Computed values

Calculations on the Li-Au compound Li3Au13 in Amm2 with linear response in r²SCAN yield a λe-ph of 0.31.
Calculations on the Nb-Pd compound NbPd2 in Immm with r2SCAN meta-GGA yield a compression modulus of 211 GPa.
Calculations on momoiite (V2Mn3Si3O12) with r²SCAN+U yield a D_calc of 4.34 g cm⁻³ and a formation energy ΔEcp relative to the most competing phases of 14 meV/atom.
Calculations on the (10-10) surface of Mg3Al2S6 in R3 with r²SCAN+rVV10 yield a specific surface energy of 0.67 J m⁻².
With HSE06 hybrid DFT, we obtain for Tb2CF2 in P-3m1 (remark: 4f levels left out) a calculated min. direct gap of 1.98 eV.
Calculations on the (001) surface of CdCuAgSiS4 in I-4 with r2SCAN meta-GGA yield a specific surface energy of 0.35 J m⁻².
With r2SCAN meta-GGA, we obtain for ScIn3N4 in Cm a D_calc of 6.05 g cm⁻³, a formation energy ΔEcp relative to the most competing phases of 80 meV/atom and a cohesive energy per atom of 4.33 eV atom⁻¹.
Calculations on Mg3SeS2 in C2/c with r2SCAN meta-GGA yield a D_calc of 3.24 g cm⁻³, a formation energy ΔEcp relative to the most competing phases of 16 meV/atom and a cohesive energy per atom of 3.85 eV atom⁻¹.
With r2SCAN meta-GGA, we obtain for LaNb2O6 in C2/m a magnetic moment of 0.00 μB per atom.
Calculations on Y2CaGe4O12 in Cmme with an independent-particle absorption spectrum (r²SCAN, shifted to HSE06's gap) yield a calculated optical absorption edge minus bandgap of 0.18 eV, a Δn at 589 nm of 0.019 and an optical constant n at 589 nm of 1.79.
With r2SCAN meta-GGA, we obtain for the (100) surface of Ta-Mo compound TaMo3 in Pm-3n a vacuum work function of 4.28 eV.
With linear response in r²SCAN, we obtain for Ti3C2N in P-3m1 (spin-orbit: if heavy) a λe-ph of 0.32.
Calculations on Ag2HgSnTe4 in I-4 (gap: own, wavelength: 365, period: 100, width: 30, height: 150) with Meep, on r²SCAN yield a wire-grid polarisation extinction ratio for 365 nm light of 20.3 dB and a WGP transmission T (λ = 365 nm) of 69 %.
With r2SCAN meta-GGA, we obtain for ZnSbO3 in R3 a formation enthalpy of -1.40 eV atom⁻¹.
With r2SCAN meta-GGA, we obtain for Zn2Ge2AsP3 in C2 (temperature: 300, carriers: electrons, doping: 19) an AMSET n-type PF_best/PF_worst at 300 K and the optimal doping for the best axis of 1.2, a deformation potential Ξ of the conduction band of 3.4 eV, a high-frequency dielectric constant used as input to AMSET of 11.2, an AMSET input static dielectric constant ε0 of 12.8, an effective polar optical phonon energy of 42 meV and a longitudinal modulus M passed to AMSET of 150 GPa.
With HSE06 hybrid DFT, we obtain for InCuTeS in I212121 a maximum directional lattice thermal conductivity κ_lat at T = 300 K (BTE with HSE06 force constants) of 4.95 W/mK.
Calculations on the Sc-Pt compound Sc2Pt in Pnma with Meep, on r²SCAN yield a wire-grid polarisation extinction ratio for 365 nm light of 24.6 dB and a WGP transmission T (λ = 365 nm) of 66 %.
Calculations on perovskite CrTlO3 with r²SCAN+U+rVV10 yield a D_calc of 9.20 g cm⁻³ and a formation energy ΔEcp relative to the most competing phases of 7 meV/atom.
With r2SCAN meta-GGA, we obtain for KGdTe2 (potassium gadolinium telluride) in R-3m a volume per atom of 36.3 Å^3/atom. In experiments on KGdTe2 (R-3m), the volume is 35.66 Å³/atom (diffraction).
With r²SCAN+rVV10, we obtain for BeSO4·4H2O in I-4c2 a volume per atom of 9.3 Å^3/atom. As measured, BeSO4·4H2O (I-4c2) has a volume of 9.49 Å³/atom (diffraction).
Calculations on CsGdBeTe3 (cesium gadolinium beryllium telluride) in Cmcm with Boltzmann equation in r²SCAN (remark: without scattering by spins) yield a max-to-min anisotropy ratio of the phonon thermal conductivity at 300 K from r²SCAN BTE calculations of 3.69, a minimum over directions of the lattice thermal conductivity κl at 300 K from r2SCAN Boltzmann transport of 0.32 W/mK and an isotropic average of the lattice thermal conductivity tensor at 300 K (Boltzmann transport, r2SCAN meta-GGA) of 0.72 W/mK.
With r²SCAN+rVV10, we obtain for Sr5Si2Bi in I4/mcm (remark: only rough, in a semimetal) a ratio of the second-largest to the largest principal plasma energy of 1.
Calculations on ottemannite tin sesquisulfide in Pnma with AMSET without the carriers' screening of phonons (r²SCAN's bands fitted to HSE06's, with spin-orbit coupling) yield an electron mobility at 600 K (AMSET) of 13 cm²/Vs, a peak n-type thermoelectric power factor S²σ at 600 K from AMSET of 16.3 μW/(cm K²), a Seebeck coefficient calculated with AMSET at 600 K and an electron concentration of 10¹⁹ cm⁻³ of -463 μV K⁻¹, a maximum figure of merit zT under electron doping at 600 K using an assumed lattice thermal conductivity of 0.71, an electron drift mobility along the second-best axis at T = 600 K from AMSET of 14 cm²/Vs and an intrinsic electron–polar-phonon scattering rate at 600 K of 224.2 per ps.
Calculations on the Rh-Nb-Ga compound Rh2NbGa in I4/mmm with r2SCAN meta-GGA yield a magnetic moment of 0.00 μB per atom.